With r2SCAN+rVV10, we obtain for a (001)-oriented Li2HgSnSe4 surface (space group I-42m, no. 121) a surface energy of 0.47 J/m2.
With r²SCAN, we obtain for a (101)-oriented tetragonal AgInS2 surface a surface energy of 0.43 J/m2.
Calculations on Sr(OH)F (space group P21/m, no. 11) with r²SCAN yield a theoretical band gap of 4.98 eV.
Calculations on In2S3 (space group Imm2) with AFQMC on the volume (with the RPA's size correction and r2SCAN+rVV10's curve) yield a bulk modulus by AFQMC of 28.9 GPa and a volume by AFQMC of 25.61 Å³ per atom. In experiments on In2S3 (I41/amd), the bulk modulus is 63 GPa (powder, high-pressure X-ray diffraction). In experiments on In2S3 (R-3c), the volume is 21.83 Å³/atom (diffraction).
Calculations on a (001)-oriented YScSi surface (space group I4/mmm, no. 139) with r²SCAN yield a work function of 2.61 eV.
With the RPA on formation and cohesion (on r2SCAN's orbitals), we obtain for SrZr(BO3)2 (space group R-3, no. 148) (remark: from hcp Zr) a formation energy by the RPA of -3.172 eV per atom.
Calculations on Li2MgZrO4 (space group I-4m2, no. 119) with the RPA on the volume (on r2SCAN's orbitals) yield a volume by the RPA of 9.90 Å³ per atom.
With r2SCANh, we obtain for HfMoSb4 (space group Cm, no. 8) a theoretical band gap of 0.08 eV.
Calculations on a (111)-oriented C12TeF10 surface (space group P21, no. 4) with r2SCAN+D4 yield a surface energy of 0.12 J/m2.
Calculations on a (102)-oriented Ta5Ga3 surface (space group I4/mcm, no. 140) with r²SCAN yield a work function of 4.41 eV.
Calculations on TlGaTe2 (space group I4/mcm) with HSE yield a theoretical band gap of 0.92 eV. In experiments on it, the band gap is 1.2 eV (indirect).
With HSE, we obtain for BiMn2O5 (space group Pbam, no. 55) a theoretical band gap of 2.89 eV. In experiments on it, the band gap is 1.2 eV (approximate value).